First-principles data

crystal	space group	system	method	remark	result	experimental value
Ba2FeVO6	P4/mmm	-	CHGNet 0.3.0 (machine-learned potential)	-	lowest zone-centre optic mode frequency (negative when imaginary) -272.4 1/cm	-
Hf4Pt3NiGe4	R3m	-	SCAN	-	ΔE_f -1.17 eV/atom	-
ordered In0.5Ga1.5O3	Cm	(010) in-plane biaxial strain of -3%	GGA-PBE	-	m_e* 0.22 m₀	-
Hf2ZrSnO8	P1	+2.4% uniaxial deformation along [001]	GGA-PBEsol	-	strain energy per atom 4.456 meV/atom; uniaxial stress σ (positive in tension) 5.316 GPa	-
ordered AlTe0.5Se0.25S0.25	P3m1	-	B3PW91	-	calculated minimum vertical band gap 2.462 eV	-
ordered Ge0.2Si0.8C	R3m	-	r2SCAN+rVV10	doubtful: it includes the strain energy of another functional's geometry	ΔE_f 0.38 eV/atom	-
CuGaF4	Cmmm	in the CuInF4 lattice	GGA-PBEsol	-	magnetization M 0.02 μB per atom	-
NaLaMn2O6	P4/mmm	-	GGA-PBEsol	not the ground state	volume per atom 10.7 Å3/atom	-
ZnPbCl6	-	two-dimensional structure	GGA-PBEsol	-	lowest zone-centre optic mode frequency (negative when imaginary) 53.78 1/cm	-
CoZnO2	P3m1	-	GGA-PBEsol	not the ground state	Fermi-surface average of v_F 1.028 10⁵ m/s; spin polarisation near the Fermi level -73.77 %; largest local spin magnetic moment μ_spin 2.288 μB	-
WRe	Cmmm	-	LDA	doubtful: it includes the strain energy of another functional's geometry	ΔE_f 0.17 eV/atom	-
Cs2SnBrClI4	I4mm	-	r²SCAN	-	calculated VBM–CBM gap 0.76 eV	-
Pt2Pb7Sn	Cm	-	GGA-PBE	doubtful: the k-mesh, or the interpolation on it, may be too coarse	average DOS within approximately ±0.2 eV of the Fermi level 0.532 states/eV per atom	-
PdIrGe	P63/mmc	-	GGA-PBEsol	-	unit cell dimension a 4.228 angstrom; cell length c 5.543 angstrom; crystal density 14.37 g/cm3; mean nearest-neighbour (NN) spacing 2.551 angstrom	-
ordered Zr0.5Ti0.5O2	I-4m2	-	PBE+U	-	calculated minimum vertical band gap 2.820 eV	Zr0.5Ti0.5O2 (alloy, Pbcn): band gap 3.65 eV (diffuse reflectance at room temperature)
ordered LiTa0.5Nb0.5O3	R3	+1.6% (0001) biaxial strain, out-of-plane dimension fixed	GGA-PBEsol	-	hole effective mass m_h* harmonically averaged over directions 2.046 m₀; strain energy per atom 3.975 meV/atom; direction-averaged in-plane stress σ_ip (positive for tension) 3.978 GPa	-
Zr10AlIn6Sn	P-31m	-	r²SCAN	-	volume per atom 22.2 Å3/atom	-
TaWN2	P4/mmm	-	optB88-vdW	-	average DOS within approximately ±0.2 eV of the Fermi level 0.559 states/eV per atom	-
ordered Mg0.5Cd0.5In2O4	F-43m	-	SevenNet-l3i5 (machine-learned potential)	without LO-TO splitting	top zone-centre optical mode 586 1/cm	-
Ca3SiSe	Imma	(001) in-plane biaxial strain of -3%	r²SCAN	-	unit cell dimension a 7.197 angstrom; cell length b 11.06 angstrom; cell length c 7.504 angstrom; crystal density 2.527 g/cm3; mean nearest-neighbour (NN) spacing 2.838 angstrom; d_min(Si–first shell) 2.924 angstrom	-
Hf2NiCu	Amm2	(010) in-plane biaxial strain of +0.8%	PET-OMat-S (machine-learned potential)	-	strain energy per atom 1.191 meV/atom; direction-averaged in-plane stress σ_ip (positive for tension) 1.381 GPa	-
Zn3S2Se	P3m1	-	r²SCAN	-	volume per atom 20.6 Å3/atom	-
ordered Hf0.5Zr0.5O2	P21/m	-1.5% (010) biaxial strain, out-of-plane dimension fixed	WC	doubtful: the differences between the cells may be largely numerical noise or rounding	hole effective mass m_h* harmonically averaged over directions 1.176 m₀	-
titanium orthosilicate (TiSiO4)	Cmmm	-	rigid-ion Morse (force field)	-	Voigt–Reuss–Hill shear modulus 128.8 GPa; VRH Young's modulus 332.9 GPa	-